First-principles data

r²SCAN run on Fe₃NiGa₁₂ in Amm2, no. 38 finished: total magnetic moment per atom = 0.1 μB/atom
WC run on La₃Ag₃Zn₈ in C2/m, no. 12 finished: density of electronic states g(E) within roughly 0.4 eV on either side of the Fermi level = 0.569 states/eV per atom
r²SCAN run on Rb₃AuI₂ in I4/mmm, no. 139 finished: atomic volume = 48 Å³ per atom
EAM (force field) run on (10-10) Ta₂CoAl₃ surface in P6₃/mmc, no. 194, 4.4 Å film finished: γ_surf = 1.3 J/m²
LDA run on Cs₃K₂AuAs₂, film, in (11-20) orientation,, about 9 Å thick (on the ordered crystal's own axes) finished: ionisation energy = 2.5 eV
HSE run on (001) MgMnF₄ surface in C2/c, no. 15, 7.3 Å film finished: computed band gap E_g = 5.2 eV
BEEF-vdW run on SrBi₂HfS₅O in P1, no. 1 (remark: doubtful: it includes the strain energy of another functional's geometry) finished: alloy formation enthalpy from the R3 parent compounds SrBi₂HfO₆ and SrBi₂HfS₆ = -18.01 meV per atom
PET-OMat-S (machine-learned potential) run on Rh₂Pt in Pnma, no. 62 finished: K_0 = 244 GPa; vs observed: Rh0.66Pt0.33 (fcc solid solution, Fm-3m): bulk modulus 259 GPa (300 K, synchrotron XRD in diamond anvil cell)